Computed values

[vdW-DF3-opt2] CsSbS2 (P2_1/c, no. 14): lattice constant a = 7.504 Å, lattice constant b = 9.728 Å, lattice constant c = 7.158 Å, cell angle β = 102.38 degrees [measured: a = 7.715, c = 7.059 Å (structure determination, on the paper's own axes)]
[r²SCAN+rVV10] β-Ag2Te (P21/c): lattice constant a = 7.961 Å, lattice constant b = 4.444 Å, lattice constant c = 9.039 Å, cell angle β = 122.42 degrees [measured: a = 8.162, b = 4.467, c = 8.973 Å (monoclinic beta phase, P21/c setting, on the paper's own axes)]
[vdW-DF2] CdI2-type TiCl2 (P-3m1) (remark: it relaxed far from the starting structure): lattice constant a = 3.707 Å, lattice constant c = 5.973 Å [measured: a = 3.561, c = 5.875 Å]
[r²SCAN-L] CrF3 (chromium(III) fluoride) (R-3c, no. 167): lattice constant a = 4.970 Å, lattice constant c = 13.254 Å [measured: a = 4.98, c = 13.22 Å (trigonal)]
[HSE06] AuTeI (P2_1/c, no. 14): lattice constant a = 8.034 Å, lattice constant b = 7.823 Å, lattice constant c = 7.308 Å, cell angle β = 106.68 degrees [measured: a = 7.313, b = 7.624, c = 7.255 Å (crystal structure determination, on the paper's own axes)]
[optB86b-vdW] rhombohedral antimony telluride (R-3m, no. 166): lattice constant a = 4.312 Å, lattice constant c = 30.369 Å [measured: a = 4.25, c = 30.4 Å (tellurantimony, tellurobismuthite type)]
[PBE] cubic CsPbCl3 (Pm-3m): lattice constant a = 5.735 Å [measured: a = 5.605 Å (perovskite, high-temperature form, above 47 C)]
[BLYP] Pd3Gd (Pm-3m, no. 221): lattice constant a = 4.233 Å [measured: a = 4.085 Å (304 K, X-ray diffraction)]
[revTPSS] MnGeP2 (I-42d): lattice constant a = 5.543 Å, lattice constant c = 10.464 Å
[PBE] pyrite-type osmium disulfide (Pa-3, no. 205): lattice constant a = 5.664 Å [measured: a = 5.63 Å (C2 (pyrite type), diffraction)]
[PBE0] AuCdCsS2 (Cmme, no. 67): lattice constant a = 6.767 Å, lattice constant b = 14.192 Å, lattice constant c = 6.151 Å [measured: a = 6.583, b = 14.055, c = 6.037 Å (diffraction, on the paper's own axes)]
[vdW-DF-cx] Ca2Ge (dicalcium germanide) (Pnma, no. 62): lattice constant a = 7.508 Å, lattice constant b = 4.813 Å, lattice constant c = 8.952 Å [measured: a = 7.734, b = 4.834, c = 9.069 Å (diffraction, on the paper's own axes)]